DFT results

- InNSc₂ (space group R3̄m), uniaxial strain ∥ [0001]: +1%: SevenNet-0 (machine-learned potential) mean atomic volume 17.4 A^3/atom
- CsNaP₂Zn₂ (space group P4mm): B3PW91 calculated energy gap 1.62 eV
- CrPt₆Tl (space group P4/mmm): DFT (PBEsol) net magnetization 0.29 μB/atom
- Ce₂FeGe₄ (space group Amm2): MACE-MPA-0 (machine-learned potential) mean atomic volume 20.4 A^3/atom
- C₁₄H₁₂N₂O₄ (space group P1̄): r2SCAN+D3(BJ) b-axis lattice constant 8.804 angstrom, cell parameter along the c axis 9.610 angstrom, D_calc 1.543 g cm⁻³, average nearest-neighbor distance ⟨d_NN⟩ 1.133 angstrom, min. H–1NN distance 1.062 angstrom, largest H–ligand distance in the first coordination shell 1.085 angstrom [observed: a = 3.875, b = 8.906, c = 10.016 Å (on the paper's own axes)]
- FeGa₅Zr₆ (space group Immm): hybrid DFT (HSE06) calculated energy gap 0.00 eV
- In5Ga3Se7S (space group P3m1), +2.4% biaxial strain in the (0001) plane: rev-vdW-DF2 (remark: doubtful: the gap is so narrow that the bands may be crossed or inverted) calculated E_g^dir 0.182 eV
- C14H12F12I2N2 (space group P-1), at 6 GPa: HISS (remark: doubtful) average electron effective mass 4.84 m0
- AgAuZnSiS4 (space group I-4): DFT (r2SCAN) calculated E_g^dir 1.307 eV
- AlCo₂Rh₂Ti₂Zn (space group Imma): DFT-LDA (remark: doubtful: it includes the strain energy of another functional's geometry) relative energy vs. P4̄m2 ordering -13.36 meV atom⁻¹
- In4Al3Sb7 (space group R3m), R3m order with 29% unlike pairs: PET-OMat-S (machine-learned potential) bulk modulus K 41 GPa
- C₂FeZr (space group P4/nmm): DFT (r2SCAN) single-crystal elastic constant C44 97.73 GPa, isotropic Poisson ratio (VRH) 0.290, polycrystalline longitudinal sound velocity 7.921 km/s, polycrystalline shear wave velocity 4.304 km/s, elastic Debye temperature θ_D 660.4 K